Calculated properties

formula & symmetry & functional & remark & magnetic moment per atom [Bohr magnetons per atom] & observed \\
\hline
CsPd2F6 & Imma & DFT-r2SCAN & - & 0.00 & - \\
Hf4SnB2Te & P-6m2, #187 & DFT-r2SCAN & - & 0.00 & - \\
Rb3AlF6 & C2/m & DFT-r2SCAN & - & 0.00 & - \\
MnCo4Ga3 & Im-3m & DFT-PBE & - & 0.55 & - \\
strontium hydroxide fluoride (Sr(OH)F) & P4/nmm, #129 & r2SCAN+rVV10 & - & 0.00 & - \\
HoAgSe2 & I-42d, #122 & DFT-r2SCAN & 4f moments left out & 0.00 & - \\
PdSnS2 & C2/c & r2SCAN+rVV10 & - & 0.00 & - \\
barium tungsten oxide (BaWO4) & I-4, #82 & PBE0 & - & 0.00 & - \\
Na3PO4 & Fm-3m & DFT-r2SCAN & - & 0.00 & - \\
Mg2TaO3F3 & Cm, #8 & DFT-r2SCAN & - & 0.00 & - \\
NiMnS2 & R3m, #160 & r2SCAN+rVV10 & - & 0.78 & - \\
CsTi2Cl7 & I41/amd, #141 & r2SCAN+U+rVV10 & - & 0.00 & - \\
SrCaP2Se6 & Pc & HSEsol & - & 0.00 & - \\
CsAgCoTe2 & Cccm, #66 & r2SCAN+rVV10 & - & 0.00 & - \\
Pt2NiSi & Fmmm, #69 & DFT-r2SCAN & - & 0.00 & - \\
zinc metavanadate (ZnV2O6) & C2221, #20 & r2SCAN+U & - & 0.00 & - \\
Li2ZrP2 & P-3m1, #164 & DFT-r2SCAN & - & 0.00 & - \\
TlInSnTe4 & I-4, #82 & r2SCAN+rVV10 & - & 0.00 & - \\
CoSn(BO3)2 & R-3 & DFT-PBE & - & 0.00 & saturation moment per atom = 0.213 μB (powder, in a saturating field, 1.8 K, saturation magnetization in fields up to 14 T) \\
Ba3Fe2O7 & I4/mmm, #139 & r2SCAN+U & the magnetic order is undecided & 0.67 & - \\
MgInF3 & Pm-3m, #221 & DFT-HSE06 & - & 0.00 & - \\
ZnGaSbTe & P3m1, #156 & r2SCAN+rVV10 & - & 0.00 & - \\
RaCu2S2 & I4/mmm, #139 & DFT-r2SCAN & - & 0.00 & - \\
Sr2PdWO6 & Fm-3m, #225 & DFT-r2SCAN & - & 0.00 & - \\
Mn5Ge3 & P63/mcm, #193 & DFT-r2SCAN & - & 1.92 & saturation moment per atom = 1.56 μB (hexagonal Mn5Si3 (D8_8) type, earlier measurement) \\
NaRhSi2O6 & C2/c, #15 & r2SCAN+rVV10 & - & 0.00 & - \\
SrEuFe4P4 & P4/mmm, #123 & DFT-r2SCAN & - & 0.00 & - \\
potassium trifluorocobaltate(II) (KCoF3) & Pm-3m, #221 & r2SCAN+U & - & 0.00 & - \\
Gd2TlN & P63/mmc & DFT-r2SCAN & - & 0.00 & - \\
RbMn2CuAs2 & P4/nmm, #129 & r2SCAN+rVV10 & - & 0.00 & - \\
LiTaSe2 & R3m, #160 & DFT-r2SCAN & - & 0.00 & - \\
SnVF8 & Cmmm, #65 & r2SCAN+rVV10 & the magnetic order is undecided & 0.10 & - \\